| Crystal | Space group | System | Functional | Remark | Result | experiment |
|---|---|---|---|---|---|---|
| orthorhombic BaYAgS₂Se | Cmcm | - | M05 | - | calculated maximum gap around the Fermi energy 3.540 eV; calculated HOMO-LUMO gap 3.540 eV | - |
| orthorhombic Ti₅MnPt₆ (001) surface | Immm | 5.9 Å slab | DFT (PBEsol) | doubtful | electron work function 4.51 eV | - |
| PtAg₅ | - | film, in (101̄0) orientation,, t_film ≈ 13 Å, surface ∥ parent {11-20}_hex, Cu replacing the outermost Ag | HISS | doubtful | electron work function 4.45 eV | - |
| cubic LiCaCoH₆ (110) surface | F4̄3m | 4.7 Å slab | hybrid DFT (HSE06) | - | z_max − z_min of the slab's atomic positions 4.173 Å; separation of the closest pair of atoms 1.504 Å | - |
| MgCu4Bi | F-43m | - | DFT (PBEsol) | - | formation enthalpy -0.03 eV atom⁻¹ | - |
| hexagonal Zr₂TiAl₃ (101̄0) surface | P6₃/mmc | 14.0 Å slab | BEEF-vdW | - | electron work function 4.05 eV | - |
| Zn2OS | I-42d | (110) surface, 3.5 Å film | r2SCAN+rVV10 | - | E_vac − E_CBM 3.39 eV | - |
| cubic Ti₃Ni | Pm3̄n | Co on the Ni site (Co_Ni), site fraction 1/8 | DFT (LDA) | - | density of states within about 0.4 eV of the Fermi energy 1.372 states/eV per atom | - |
| monoclinic RbGaCr₂O₈ | C2/m | Sr on the Rb site (Sr_Rb), site fraction 1/4 | r2SCAN+rVV10 | doubtful: it includes the strain energy of another functional's geometry | substitutional energy -2.35 eV | - |
| Ge5Si2 | Imma | neutral Ge vacancy (site 1 of 3), 28-atom cell, Si-rich | PET-MAD-S 1.6 (machine-learned potential) | doubtful: a label or description may not fit the structure that was computed | formation energy 2.60 eV | - |
| tetragonal LaCo₂P₂ | P4/nmm | - | DFT (r2SCAN) | - | cell parameter a 4.037 Å; unit cell dimension c 9.241 Å; density ρ 7.027 g cm⁻³; mean nearest-neighbor separation 2.440 Å; separation of the closest pair of atoms 2.252 Å | - |
| Bi2Ti2O7 | C2/m | (110) surface, 11.2 Å film | hybrid DFT (HSE06) | - | surface energy per unit area 0.46 J m⁻² | - |
| orthorhombic CuGeO₃ | Pmma | Mg on the Ge site (Mg_Ge), site fraction 1/6 | r2SCAN+rVV10 | not the ground state | net spin magnetisation per cell 4 μB; largest local magnetic moment (spin contribution) 0.673 μB | - |
| Ruddlesden-Popper Sr₂TiO₄ | - | - | DFT (r2SCAN) | - | mean atomic volume 13.7 Å^3/atom | volume = 13.58 Å³/atom (diffraction) |
| trigonal Rb₂Sb₂Al₂O₇ | P3̄m1 | - | SevenNet-l3i5 (machine-learned potential) | - | formation enthalpy -2.16 eV atom⁻¹ | - |
| Mo2Ru3Ni | P3m1 | (11-20) surface, 8.1 Å film | HSE12s | - | calculated VBM–CBM gap 0.00 eV | - |